First-principles data

Q: What does hybrid DFT (HSE06) give for Ba2H2BrCl3 in Pm?
A: The calculated electronic band gap is 6.4 eV.

Task: estimate the hybrid DFT (HSE06) result for Ba3Ti2O6 in I4/mmm.
Answer: formation energy from the elements -2.9 eV/atom

Q: What does vdW-DF-cx give for Au2Ag8InSb in C2/m (remark: doubtful: it includes the strain energy of another functional's geometry)?
A: The formation energy from the elements is 0.0 eV/atom.

Q: What does SG4 give for ScZrRh2 in Fm-3m?
A: The cell volume per atom is 17 A^3/atom.

Task: estimate the r2SCAN+rVV10 result for Zr3RuZn2 in P4/mmm.
Answer: formation energy from the elements -0.4 eV/atom

Task: estimate the HSE06+D3 result for MgGeO3 in P2_1/m (+3.6% biaxial strain in the (001) plane).
Answer: cell volume per atom 13 A^3/atom
When unstrained MgGeO3 (C2/c) is measured, the volume is 10.88 Å³/atom (293 K, diffraction).

Q: What does BEEF-vdW give for Ca2ZnTe2S in Immm?
A: The hole eff. mass (directional harmonic avg.) is 0.496 m0.

Task: estimate the DFT (PBEsol) result for MgAg2SiSe4 in I-4.
Answer: cell volume per atom 24 A^3/atom